Simulation summary

DFT-PBEsol run on BaRh₃B₂ (space group P6/mmm), Au_Rh, 1 in 18 finished: substitution energy = 1.59 eV
DFT-PBEsol run on Mn2AlSi (space group P4/mmm) finished: lattice constant a = 2.875 Å, c-axis lattice parameter = 5.578 Å
r2SCAN+D3(BJ) run on As2S3 (space group C2/m) finished: average volume per atom = 21.6 Å^3/atom [experiment: As2S3 (P21/c): volume 23.38 Å³/atom (diffraction)]
r2SCAN+D3(BJ) run on HfZr₂PtTe₈ (space group P3m1) finished: density of states within about 0.4 eV of the Fermi energy = 0.247 states/eV per atom
DFT-HSE06 run on AlBAs₂ (space group P1), Al_B[0] (site 1 of 3), 24-atom cell finished: calculated maximum gap around the Fermi energy = 1.281 eV, calculated E_gap (HOMO-LUMO) = 1.281 eV
DFT (LDA) run on CaLaCuSe₂Te (space group Cmcm), Pb_Cu, 1 in 6 (remark: doubtful: it includes the strain energy of another functional's geometry) finished: substitution energy = 2.28 eV
DFT-PBEsol run on Co₆BPb₂ (space group Fm-3m) finished: net magnetic moment μ = 0.34 μB per atom
DFT-PBEsol run on GdTaO4 (space group P2/c), Si substituting for O (4-fold site), 1 in 16 finished: calculated maximum gap around the Fermi energy = 0.987 eV, calculated E_gap (HOMO-LUMO) = 0.774 eV